| compound | symmetry | system | experimental value | functional | remark | result |
|---|---|---|---|---|---|---|
| Rb2PbSe2O8 | R-3m | - | - | EV93 | - | direction-averaged optical dielectric constant 3.037; static refractive index n(0) averaged over directions 1.743; birefringence (ne − no) -0.091 |
| Pd3Se2 | R32 | - | - | PBEsol | - | heat of formation -0.30 eV atom⁻¹ |
| ReIn | P6/mmm | lattice fixed to that of MnIn | - | SevenNet-0 (machine-learned potential) | - | wavenumber of the lowest-lying optical phonon at the Brillouin zone centre (negative if imaginary) -47.67 cm⁻¹ |
| PdAuIn2 | P-3m1 | +3% equibiaxial strain in (0001), other strain components zero | - | HSE12 | - | calculated band gap Eg 0.00 eV |
| VNi2Zn | P4/mmm | - | - | HSE06 | doubtful: it includes the strain energy of another functional's geometry | heat of formation -0.17 eV atom⁻¹ |
| LaCo | R-3m | - | - | MS-PBEl | - | heat of formation -0.05 eV atom⁻¹ |
| Hf2SnN | R-3m | - | - | r2SCAN | - | wavenumber of the lowest-lying optical phonon at the Brillouin zone centre (negative if imaginary) 77.58 cm⁻¹ |
| TiW6 | R-3m | - | - | EAM (force field) | - | modulus of rigidity (Hill average) 135.8 GPa; E_Hill 347.2 GPa; elastic constant C11 452.4 GPa; elastic constant C12 174.4 GPa; elastic constant C13 161.2 GPa; elastic constant C33 449.8 GPa |
| rock-salt AlN | - | under +3.6% shear between [110] and [001] | unstrained AlN (P63mc): electron mobility = 426 cm²/(V s); unstrained AlN (wurtzite, P63mc): hole mobility = 14 cm²/(V s) (highest value) | PBEsol on HSE06 bands+SOC | - | directionally averaged electron mobility at room temperature 560.8 cm² V⁻¹ s⁻¹; hole mobility μh at room temperature (averaged over directions) 183.2 cm² V⁻¹ s⁻¹ |
| ordered In0.5Ga0.5As | Cm | -0.75% (001) biaxial strain | - | PBEsol | without LO-TO splitting | maximum zone-center phonon frequency (no LO-TO splitting) 249 cm⁻¹ |
| WPtNi2 | I-4m2 | - | - | r2SCAN | without LO-TO splitting | maximum zone-center phonon frequency (no LO-TO splitting) 253 cm⁻¹ |
| stannite Cu2CdGeSe4 | I-42m | -3.6% (001) biaxial strain | unstrained Cu2CdGeSe4 (α, stannite type, I-42m): band gap = 1.2 eV | LDA | - | calculated band gap Eg 0.00 eV |
| Nb2Pd | Fmmm | -0.5% (100) biaxial strain | - | HSE12s | - | wavenumber of the lowest-lying optical phonon at the Brillouin zone centre (negative if imaginary) 86.03 cm⁻¹ |
| NbPd6Sb | P4/mmm | - | - | PBEsol | - | average DOS within approximately ±0.2 eV of the Fermi level 0.621 states/eV per atom; modulus of rigidity (Hill average) 70.46 GPa; E_Hill 188.6 GPa; elastic constant C11 277.5 GPa; elastic constant C12 134.9 GPa; elastic constant C13 162.4 GPa |
| MoPt2 | Immm | +1.6% (100) biaxial strain | unstrained MoPt2 (Immm): volume = 14.77 Å³/atom (diffraction) | r2SCAN | - | V/N 15.4 Å³ per atom |
| Heusler Co2FeIn | Fm-3m | - | volume = 11.67 Å³/atom (diffraction) | PBEsol | - | V/N 12.7 Å³ per atom |
| Cr2IrRh | P4/mmm | - | - | PBEsol | - | V/N 12.6 Å³ per atom |
| Y3Sc3RhSi2 | P-62m | - | - | PBEsol | doubtful | electrical resistivity at 300 K 307.0 μΩ cm |
| Nb4Co3Ir | I4/mmm | -1.5% strain applied along the [110] axis | - | PBEsol | - | average DOS within approximately ±0.2 eV of the Fermi level 0.947 states/eV per atom; energy difference ΔE with respect to the unstrained lattice 0.808 meV per atom; uniaxial normal stress (compression negative) -1.205 GPa |
| Cs2AuAs | Cmcm | - | - | WC | - | hole effective mass (harmonic mean over directions) 0.920 m₀ |
| AlBN2 | Cm | - | - | optB88-vdW | - | calculated smallest valence-to-conduction band gap at the same k-point 3.551 eV |
| ordered Al0.5In0.5O | I4mm | +2% strain applied along the [110] axis | - | PBEsol | - | wavenumber of the lowest-lying optical phonon at the Brillouin zone centre (negative if imaginary) 194.7 cm⁻¹; direction-averaged optical dielectric constant 4.858; static refractive index n(0) averaged over directions 2.204 |
| LaPdAs | I4_1md | - | - | r²SCAN+rVV10 | - | V/N 22.5 Å³ per atom |
| Ni5Al3 | Cmmm | - | - | rMS-RPBEl | doubtful: it includes the strain energy of another functional's geometry | heat of formation -0.59 eV atom⁻¹ |